First-principles data

CuGa3Sb2Se2 (P-4m2), on the lattice of CuGa3As2Se2
functional: r²SCAN
mean distance to the closest neighbouring atom: 2.417 Å
⟨d⟩ from the Sb site to its 4 NNs: 2.513 Å

tetragonal ZrSc₄O₄ (I4/m)
functional: SevenNet-0 (machine-learned potential)
G_VRH: 55.60 GPa
VRH Young's modulus: 149.5 GPa
c11: 215.4 GPa
c12: 109.1 GPa
c13: 132.0 GPa
c33: 292.7 GPa

Ag2TeI6 (R-3)
functional: HSE12
theoretical minimum direct band gap: 2.400 eV

orthorhombic HgMgO₂ (Pmmn)
functional: DFT-LDA
V/N: 11.7 Å3/atom

trigonal GaZn₂Sc₃ (P3̄m1)
functional: HSEsol+SOC
DOS near E_F (about ±0.2 eV): 0.500 states/eV per atom

tetragonal Sn₂AgHf (P4/mmm)
functional: PET-OMAD-S (machine-learned potential)
V/N: 20.6 Å3/atom

tetragonal InMg₉Si₂ (P4/mmm)
functional: HSE
DOS near E_F (about ±0.4 eV): 0.309 states/eV per atom

Mg2TiRh4In (P4/mmm)
functional: PET-OMat-S (machine-learned potential)
G_VRH: 70.65 GPa
VRH Young's modulus: 182.6 GPa
c11: 244.9 GPa
c12: 87.72 GPa
c13: 107.7 GPa
c33: 221.1 GPa

trigonal InAg₂LaO₄ (P3̄m1)
functional: HSE
theoretical minimum direct band gap: 2.648 eV

In2GaAl2As5 (Imm2)
functional: r²SCAN
remark: without LO-TO splitting
highest phonon wavenumber at q = 0 (without LO–TO splitting): 374 cm^-1

tetragonal VLa₂AsO₈ (I4̄m2)
functional: r²SCAN
remark: doubtful
m_h* (harmonic average over directions): 1.707 mₑ

monoclinic Tl₂HSeBr (P2₁/m), +1.2% (001) biaxial strain
functional: HSE
theoretical electronic band gap: 2.24 eV

monoclinic In₂BiSbTe₆ (Pm), +3% (001) biaxial strain
functional: r²SCAN+D3(BJ)
strain energy: 12.34 meV per atom
average of the two in-plane principal stresses (tension taken as positive): 1.940 GPa

trigonal BaTa₂O₆ (barium metatantalate) (P3̄1m), -0.8% (0001) biaxial strain
functional: GGA-PBEsol
V/N: 15.3 Å3/atom

tetragonal Pd₂PtHf (P4/mmm)
functional: HSEsol+SOC
remark: without LO-TO splitting
highest phonon wavenumber at q = 0 (without LO–TO splitting): 208 cm^-1

rhombohedral Al₄CoRu₂ (R3̄m), -1% axial strain in the [112̄0] direction
functional: r²SCAN
lattice constant c: 19.98 Å
density: 6.224 g/cm^3
mean distance to the closest neighbouring atom: 2.504 Å
smallest first-neighbour distance of cobalt: 2.520 Å
maximum distance from Co to its first-shell neighbors: 2.556 Å
⟨ε_⊥⟩: 0.311 %

tetragonal CdMgSr₁₀ (I4/mmm), keeping the Ca₁₀MgCd lattice
functional: HSE
theoretical electronic band gap: 0.00 eV

tetragonal TaLaSbO (P4/nmm)
functional: WC
ΔH_f: -1.72 eV per atom

trigonal Ag₃FrS₂ (P3̄m1)
functional: GGA-PBEsol
static k value: 7.4

monoclinic NiIn₂S₄ (nickel thioindate) (C2/m)
functional: optB86b-vdW
remark: doubtful: it includes the strain energy of another functional's geometry
ΔH_f: -0.52 eV per atom

tetragonal ZnO (zinc(II) oxide) (P4₂/mmc)
functional: GGA-PBEsol
density: 5.672 g/cm^3
mean distance to the closest neighbouring atom: 2.004 Å
lattice parameter a: 2.982 Å
lattice constant c: 5.357 Å
⟨d⟩ from the Zn site to its 4 NNs: 2.004 Å
experiment: ZnO (zincite, P63mc): density 5.606 g/cm³

orthorhombic Au₂Na₄PAs (Amm2)
functional: GGA-PBEsol
remark: doubtful: the gap is so narrow that the bands may be inverted
m_h* (harmonic average over directions): 0.298 mₑ

AgAu2Cu5 (Cmmm)
functional: r²SCAN
V/N: 13.8 Å3/atom

tetragonal AgAuCaGe₂ (I4̄m2), keeping the CaAuCuGe₂ lattice
functional: PET-OMat-S (machine-learned potential)
remark: without LO-TO splitting
highest phonon wavenumber at q = 0 (without LO–TO splitting): 289 cm^-1

Sc6SnSiO2 (Fm-3m)
functional: MACE-MPA-0 (machine-learned potential)
compression modulus: 97 GPa

cubic SnRh₆Sb (Fm3̄m)
functional: PET-OMat-S (machine-learned potential)
compression modulus: 192 GPa

tetragonal K₂SbO₃F (I4mm)
functional: HSE
m_h* (harmonic average over directions): 1.300 mₑ

Cu2HfS3 (P21/m)
functional: GGA-PBEsol
S-wave velocity of the polycrystalline material: 2.171 km/s
θ_D from the mean sound velocity: 273.7 K

magnesium metatitanate perovskite (Pnma)
functional: r²SCAN+rVV10
theoretical electronic band gap: 2.88 eV
experiment: MgTiO3 (R-3): band gap 3.7 eV (298 K)

stannite copper cadmium germanium selenide (I4̄2m)
functional: HSE
theoretical minimum direct band gap: 0.955 eV
experiment: band gap 1.2 eV (tetragonal stannite, single crystal, 300 K, optical absorption)

MgHg3S2Te2 (R3m)
functional: PET-OMAD-S (machine-learned potential)
G_VRH: 14.05 GPa
VRH Young's modulus: 38.30 GPa
c11: 67.92 GPa
c12: 36.36 GPa
c13: 33.24 GPa
c33: 76.86 GPa

orthorhombic InScHf₆N₂ (Amm2)
functional: HSE12
DOS near E_F (about ±0.4 eV): 0.368 states/eV per atom
mixing enthalpy with respect to Cmcm Hf₃InN and Cmcm Hf₃ScN: 18.20 meV per atom